Simulation summary

According to DFT-r2SCAN, Mg12PdIn3 (P4/mmm, #123) has a density of states within about 0.4 eV of the Fermi energy of 0.363 states/eV per atom.
At the MS2 level, an isolated sheet of IrSF (P3m1, #156) (2 layers) (remark: doubtful) shows an electron affinity (EA) of 3.8 eV.
According to DFT-r2SCAN, YIrSi (Pnma, #62) has a lattice parameter a of 6.850 angstrom, a lattice constant b of 4.218 angstrom and a length of lattice vector c of 7.437 angstrom. Measurements on it find a = 6.788, b = 4.183, c = 7.464 Å (Guinier powder X-ray diffraction, on the paper's own axes).
According to DFT-PBEsol, Co3Ni2Ag (P-6m2) has a min. optical phonon freq. at Γ (imag. as negative) of 53.39 cm-1.
According to DFT-r2SCAN, a (100)-oriented surface of FeCo3 (I4/mmm, #139) (3.5 Å film) has a vacuum work function of 4.5 eV.
According to DFT-PBEsol, TiSiC2 (P3m1) has a hole effective mass m_h* harmonically averaged over directions of 0.330 mₑ, a modulus of rigidity (Hill average) of 77.23 GPa, an E_VRH of 202.7 GPa, an elastic constant C11 of 346.5 GPa and an elastic constant C12 of 134.0 GPa.
According to DFT-r2SCAN, a (10-10) film of GdPdSb (about 8 Å thick) has a vacuum work function of 4.5 eV.
At the DFT-r2SCAN level, a (110)-oriented surface of Rh3Cu7 (C2/m, #12) (3.5 Å film) shows a density of states within about 0.2 eV of the Fermi energy of 1.180 states/eV per atom.